Calculated properties

We ran MACE-MPA-0 (machine-learned potential) on Fe2S3O12 (R-3) (-2% biaxial strain in the (0001) plane) and found that its V/N is 13.3 Å³ per atom. When unstrained Fe2S3O12 (R-3) is measured, the volume is 12.77 Å³/atom (diffraction). We ran DFT (PBEsol) on hcp Ag (under biaxial strain of +3% in the (0001) plane) and found that its D(E) averaged from about 0.2 eV below to about 0.2 eV above EF is 0.285 states/eV per atom, its mean Fermi speed is 13.00 10⁵ m/s and its average in-plane stress (tensile positive) is 5.169 GPa. We ran HSE06 hybrid DFT on wurtzite AlN (P63mc) and found that its calculated lowest direct bandgap is 5.545 eV. In experiments on it, the band gap is 6.2 eV (wurtzite, 300 K, direct). We ran PBE+D3(BJ) on TiS2 (P-3m1) (under biaxial strain of +3% in the (0001) plane) and found that its V/N is 18.8 Å³ per atom. Experiment gives unstrained TiS2 (P-3m1) a volume of 18.96 Å³/atom (diffraction). We ran PET-OMAD-S (machine-learned potential) on Hf2N2O (Cc) and found that its V/N is 12.3 Å³ per atom. We ran MACE-MPA-0 (machine-learned potential) on AlGa2N2As (I-4m2) (remark: doubtful: it relaxed to a cell whose proportions differ from the given one's by over 8%) and found that its B0 is 76 GPa. When Zr2SnCaO6 (Pmm2) is calculated with HSE06@PBE, the calculated bandgap energy is 4.02 eV. When TaScSe2Te2 (P3m1) (under uniaxial strain of +2% in the [11-20] direction) is calculated with PBE+D3(BJ) (remark: doubtful: the k-mesh, or the interpolation on it, may be too coarse), the D(E) averaged from about 0.2 eV below to about 0.2 eV above EF is 0.629 states/eV per atom. We ran DFT (PBE) on NbTa2TiO8 (C2/m) and found that its average distance from the Ta site to its 6 nearest neighbors is 2.037 angstrom. When Cr4MgO8 (R-3m) is calculated with DFT (PBEsol), the V/N is 10.5 Å³ per atom. We ran SevenNet-0 (machine-learned potential) on Al2LuYO6 (Pmma) (remark: without LO-TO splitting) and found that its highest optical phonon frequency at Γ is 743 1/cm. We ran SevenNet-0 (machine-learned potential) on Ag3AsO3 (R3c) and found that its second-order elastic constant C44 is 17.60 GPa, its Poisson's ratio (Hill) is 0.367, its polycrystalline P-wave velocity is 3.512 km s⁻¹, its transverse acoustic velocity vT in polycrystalline form is 1.608 km s⁻¹ and its θD from elastic constants is 221.1 K. We ran Stillinger-Weber (force field) on a sheet of MoSSe (both in-plane lattice constants changed by +2.4%) (remark: without LO-TO splitting) and found that its highest optical phonon frequency at Γ is 487 1/cm. We ran PET-OMAD-S (machine-learned potential) on Ta5Ge3 (I4/mcm) and found that its V/N is 16.3 Å³ per atom. When Ga2InAlO6 (R3) (in the ScInGa2O6 lattice) is calculated with PBE0, the calculated bandgap energy is 4.48 eV. When CuAsH4 (Cmmm) (on the lattice of CuSbH4) is calculated with DFT-LDA, the calculated bandgap energy is 0.00 eV. When Mg2SiGeO6 (Cm) (+3.38% shear strain between [010] and [100]) is calculated with DFT (PBEsol) (remark: doubtful), the directional harmonic mean hole mass ⟨1/mh*⟩⁻¹ is 2.401 m0. We ran SevenNet-l3i5+D3(BJ) (machine-learned potential) on Sn3MgO4 (Cm) (under uniaxial strain of -1.2% in the [001] direction) (remark: doubtful: it relaxed to a cell whose proportions differ from the given one's by over 8%; without LO-TO splitting) and found that its highest optical phonon frequency at Γ is 463 1/cm. We ran HSE06 hybrid DFT on In2GaAlSbAs3 (Pmm2) and found that its calculated bandgap energy is 0.97 eV. We ran GW (G0W0 from PBE) on rock salt PbSe (Fm-3m) and found that its calculated bandgap energy is 0.59 eV. Measurements on it find a band gap of 0.27 eV (cubic, 300 K). We ran PET-OMat-S (machine-learned potential) on FeBi2ScO6 (R3) (under uniaxial strain of +1.5% in the [0001] direction) (remark: not the ground state) and found that its lowest optical phonon frequency at Γ (imaginary shown as negative) is 79.03 1/cm. We ran DFT (PBE) on WO3 (P-42_1m) and found that its energy relative to the Pm-3m phase is -27.40 meV/atom. We ran DFT-LDA on LiLaCdP2 (Pmmm) (remark: doubtful) and found that its D(E) averaged from about 0.2 eV below to about 0.2 eV above EF is 0.223 states/eV per atom. When PbMg3F8 (Pm-3m) is calculated with SevenNet-0 (machine-learned potential), the lowest optical phonon frequency at Γ (imaginary shown as negative) is -193.2 1/cm.